{"compound": "Pd2NiTi3Ge2Si", "space_group": "Amm2", "method": "r²SCAN", "density of states N(E) averaged over approximately EF ± 0.2 eV [states/eV per atom]": 0.522}
{"compound": "UAu2Si2", "space_group": "P4/nmm", "method": "PBEsol+SOC", "remark": "not the ground state", "density of states N(E) averaged over approximately EF ± 0.2 eV [states/eV per atom]": 1.486, "highest spin magnetic moment among all atomic sites [μ_B]": 1.985, "magnitude of the largest atomic orbital magnetic moment [μ_B]": 3.035, "experimental value": "UAu2Si2 (tetragonal ThCr2Si2 type, I4/mmm): ordered moment = 0.9 μB (single crystal, for U, 2 K, single-crystal neutron diffraction with bulk magnetization)"}
{"compound": "Zr3S3Se2Te", "space_group": "P3m1", "method": "r2SCAN+rVV10", "density of states N(E) averaged over approximately EF ± 0.2 eV [states/eV per atom]": 0.191}
{"compound": "RhPt5", "space_group": "P4/mmm", "system": "+4.5% biaxial strain in the (001) plane", "method": "r²SCAN", "density of states N(E) averaged over approximately EF ± 0.2 eV [states/eV per atom]": 1.751, "average in-plane stress (tensile positive) [GPa]": 7.439}
{"compound": "ordered InAu2Sb0.5As0.5", "space_group": "I4/mmm", "method": "HSE", "remark": "doubtful", "density of states N(E) averaged over approximately EF ± 0.2 eV [states/eV per atom]": 0.305}
{"compound": "Cu3Ag3Co2", "space_group": "Amm2", "system": "+3% [010]/[001] shear strain", "method": "r²SCAN", "density of states N(E) averaged over approximately EF ± 0.2 eV [states/eV per atom]": 0.425, "spin polarization near EF [%]": -35.15, "highest spin magnetic moment among all atomic sites [μ_B]": 1.873, "elastic strain energy [meV per atom]": 3.079, "σ_shear [GPa]": 2.333}
{"compound": "Fe3Pt2Ni", "space_group": "C2/m", "system": "at 9 GPa", "method": "r2SCAN-L", "density of states N(E) averaged over approximately EF ± 0.2 eV [states/eV per atom]": 0.582, "spin polarization near EF [%]": -52.78, "highest spin magnetic moment among all atomic sites [μ_B]": 2.825}
{"compound": "Ni2PtCoSi4", "space_group": "I4mm", "system": "at the lattice parameters of CoPtNi2Al4", "method": "HISS", "density of states N(E) averaged over approximately EF ± 0.2 eV [states/eV per atom]": 0.181}
{"compound": "NiCo4", "space_group": "I4/mmm", "system": "on the lattice of NiCu4", "method": "r²SCAN", "density of states N(E) averaged over approximately EF ± 0.2 eV [states/eV per atom]": 0.827, "spin polarization near EF [%]": -68.61, "highest spin magnetic moment among all atomic sites [μ_B]": 1.974}
{"compound": "Ca2HfNbSe6", "space_group": "P4/mmm", "method": "vdW-DF", "density of states N(E) averaged over approximately EF ± 0.2 eV [states/eV per atom]": 0.339}
{"compound": "AgHfNbC", "space_group": "P2/m", "method": "optB88-vdW", "density of states N(E) averaged over approximately EF ± 0.2 eV [states/eV per atom]": 0.344}
{"compound": "ordered VSi0.5Ge0.5", "space_group": "Pmmm", "system": "at the lattice parameters of Ti2SiGe", "method": "revTPSS", "density of states N(E) averaged over approximately EF ± 0.2 eV [states/eV per atom]": 0.902, "⟨vF⟩ [10⁵ m/s]": 3.810}
{"compound": "Cu7Rh", "space_group": "P-6m2", "system": "under 5 GPa", "method": "r²SCAN", "density of states N(E) averaged over approximately EF ± 0.2 eV [states/eV per atom]": 0.364}
{"compound": "TiNbZn4", "space_group": "F-43m", "system": "-4.5% biaxial strain in the (001) plane", "method": "GGA-PBEsol", "density of states N(E) averaged over approximately EF ± 0.2 eV [states/eV per atom]": 0.971, "elastic strain energy [meV per atom]": 56.49, "average in-plane stress (tensile positive) [GPa]": -14.68}
{"compound": "Mo2Hf5", "space_group": "I4/mmm", "method": "HSE", "density of states N(E) averaged over approximately EF ± 0.2 eV [states/eV per atom]": 0.914}
{"compound": "RhNi4Al5", "space_group": "P3m1", "system": "at 2 GPa", "method": "SOGGA", "density of states N(E) averaged over approximately EF ± 0.2 eV [states/eV per atom]": 0.589}
{"compound": "GaCdPTe", "space_group": "R3m", "method": "GGA-PBEsol", "density of states N(E) averaged over approximately EF ± 0.2 eV [states/eV per atom]": 0.062}
{"compound": "dihafnium sulfide (Hf2S)", "space_group": "P63/mmc", "system": "-2.4% strain along the [1-100] axis, no transverse cell relaxation", "method": "HSE", "remark": "doubtful", "density of states N(E) averaged over approximately EF ± 0.2 eV [states/eV per atom]": 0.349}
{"compound": "In2Cu3SnSb3", "space_group": "Cm", "system": "-3% uniaxial strain along [010]", "method": "vdW-DF-cx", "remark": "doubtful", "density of states N(E) averaged over approximately EF ± 0.2 eV [states/eV per atom]": 0.441}
{"compound": "IrBa2O4", "space_group": "I4/mmm", "system": "under biaxial strain of -1% in the (001) plane", "method": "DFT-LDA", "density of states N(E) averaged over approximately EF ± 0.2 eV [states/eV per atom]": 0.477, "elastic strain energy [meV per atom]": 3.388, "average in-plane stress (tensile positive) [GPa]": -3.702}
{"compound": "PtMoSe4", "space_group": "C2/m", "method": "DFT-LDA", "density of states N(E) averaged over approximately EF ± 0.2 eV [states/eV per atom]": 0.579}
{"compound": "Al3GaMn", "space_group": "Imma", "system": "+1.5% equibiaxial strain in (001), other strain components zero", "method": "GGA-PBEsol", "density of states N(E) averaged over approximately EF ± 0.2 eV [states/eV per atom]": 0.419, "spin polarization near EF [%]": 0.53, "highest spin magnetic moment among all atomic sites [μ_B]": 0.761, "average in-plane stress (tensile positive) [GPa]": 3.792}
{"compound": "In2Pd4Zr3", "space_group": "P-3m1", "system": "under 6 GPa", "method": "r²SCAN", "density of states N(E) averaged over approximately EF ± 0.2 eV [states/eV per atom]": 0.483}
{"compound": "FeLaMg2Ba", "space_group": "P4/mmm", "method": "PBEsol+SOC", "density of states N(E) averaged over approximately EF ± 0.2 eV [states/eV per atom]": 0.924}
{"compound": "Cd3AuSr2", "space_group": "Imm2", "method": "GGA-PBEsol", "density of states N(E) averaged over approximately EF ± 0.2 eV [states/eV per atom]": 0.683}
{"compound": "post-perovskite diiron trioxide", "space_group": "Cmcm", "method": "GGA-PBEsol", "density of states N(E) averaged over approximately EF ± 0.2 eV [states/eV per atom]": 0.854, "spin polarization near EF [%]": -90.05, "highest spin magnetic moment among all atomic sites [μ_B]": 3.713, "experimental value": "Fe2O3 (α, corundum, R-3c): ordered moment = 5 μB (for Fe)"}
{"compound": "YLaP2", "space_group": "R-3m", "method": "rMS-RPBEl", "density of states N(E) averaged over approximately EF ± 0.2 eV [states/eV per atom]": 0.069}
{"compound": "Co5Ru", "space_group": "P-62m", "method": "DFT-LDA", "density of states N(E) averaged over approximately EF ± 0.2 eV [states/eV per atom]": 1.597, "spin polarization near EF [%]": 10.18, "highest spin magnetic moment among all atomic sites [μ_B]": 1.431}
{"compound": "NaTmSe2", "space_group": "R-3m", "method": "DFT-LDA", "density of states N(E) averaged over approximately EF ± 0.2 eV [states/eV per atom]": 3.743, "⟨vF⟩ [10⁵ m/s]": 0.447, "spin polarization near EF [%]": -90.93, "highest spin magnetic moment among all atomic sites [μ_B]": 1.558}
{"compound": "CoAlNb", "space_group": "P63/mmc", "method": "AM05", "density of states N(E) averaged over approximately EF ± 0.2 eV [states/eV per atom]": 0.496}
{"compound": "Zr5Sb", "space_group": "Cmmm", "method": "HSE", "density of states N(E) averaged over approximately EF ± 0.2 eV [states/eV per atom]": 0.819}
{"compound": "Ta4SnC2As", "space_group": "P-6m2", "method": "HSE", "density of states N(E) averaged over approximately EF ± 0.2 eV [states/eV per atom]": 0.311, "shear modulus (VRH average) [GPa]": 114.3, "Young's modulus (Voigt–Reuss–Hill average) [GPa]": 290.7, "elastic tensor component C11 [GPa]": 336.6, "elastic tensor component C12 [GPa]": 115.5, "elastic tensor component C13 [GPa]": 166.6}